| Compound | Space group | System | experiment | Functional | Result |
|---|---|---|---|---|---|
| Li3VO4 | C2/m | - | Li3VO4 (Pmn21): optical gap = 3.87 eV (single crystal, UV-visible transmission edge) | DD-RSH-CAM | theoretical min. direct gap 3.033 eV |
| SrTaNO2 | Ima2, No. 46 | - | - | PBEsol | E_f -2.52 eV/atom |
| Cs2LiLuI6 | Fm-3m | - | - | WC | theoretical min. direct gap 3.147 eV |
| VTi2Si3C6 | P3m1, No. 156 | - | - | r2SCAN | R(589 nm) 35.80 %; n at 589 nm 3.816; k (589 nm) 0.763; n at 193 nm 1.788; k (193 nm) 1.817 |
| CaN6 | Fddd, No. 70 | (100) biaxial strain, ε = -1.2% | - | LMBJ | CBM effective mass 1.09 m_0 |
| CaMnIrGe2 | I-4m2, No. 119 | - | - | BLYP | total magnetic moment per atom 0.51 μB/atom |
| Ag5BiO5 | C2/m | +1.6% biaxial strain in the (001) plane | - | r2SCAN | near-Fermi-level density of states (DOS, window half-width ≈ 0.4 eV) 0.353 states/eV per atom; strain energy E_s 2.545 meV per atom; mean biaxial stress (tension positive) 1.835 GPa |
| RbIBr | Cm, No. 8 | at the lattice parameters of CsIBr | - | HISS | theoretical bandgap energy 2.33 eV |
| lithium aluminum selenide | I-42d, No. 122 | uniaxial strain ∥ [100]: -2.4%, transverse dimensions constant | - | HSE06 | CBM effective mass 0.38 m_0 |
| magnesium indium sulfide | R-3m, No. 166 | - | - | r2SCAN+D3(BJ) | CBM effective mass 0.21 m_0 |
| CaRhAs | P213, No. 198 | 2 GPa | - | LDA | near-Fermi-level density of states (DOS, window half-width ≈ 0.4 eV) 0.336 states/eV per atom |
| Rh2TiGe | Fm-3m, No. 225 | - | - | PBEsol+SOC | near-Fermi-level density of states (DOS, window half-width ≈ 0.2 eV) 1.302 states/eV per atom; mean carrier speed at the Fermi energy 1.702 10⁵ m/s |